Calculated properties

[PBEsol] AlGa₂P₃ in No. 8: E_form = -0.46 eV atom⁻¹
[PBE] RbI₃ in No. 139 (remark: doubtful: it relaxed to a cell whose proportions differ from the given one's by over 8%): E_form = -0.80 eV atom⁻¹; vs measured: RbI3 (Pnma): formation enthalpy -346.4 kJ/mol, or -0.8976 eV/atom (298.15 K, National Bureau of Standards evaluation of solid-state cell and decomposition-pressure data)
[PBE] Ge₃Si₇ in No. 44: E_form = 0.02 eV atom⁻¹
[PBE] HfZrBa₂O₆ in No. 123, P4mm symmetry prior to optimization: E_form = -3.34 eV atom⁻¹